DFT results

* Al7Ni in P-6m2, (11-20) surface plane, 7.1 Å film: DFT (PBE) (remark: doubtful) density of states within about 0.2 eV of the Fermi level 0.535 states/eV per atom
* In3AlP4 in P-43m, neutral antisite Al on the In sublattice, 32-atom cell: r2SCANh theoretical widest gap near the Fermi level 2.215 eV, theoretical gap between filled and empty levels 2.215 eV [experiment: In3AlP4 (alloy, P63mc): band gap = 2.05 eV (nanostructure, 300 K, cathodoluminescence)]
* Li2CSe3 in P6_3/mcm, C-site B, 16.7% B: LAK (remark: doubtful) density of states within about 0.4 eV of the Fermi level 0.160 states/eV per atom
* Ge2Sn in P-3m1, (10-11) surface plane, 7.0 Å film, hydrogen-capped: DFT (PBE) distance between the film's outermost nuclei other than H 4.684 Å, shortest distance between two atoms other than H 2.485 Å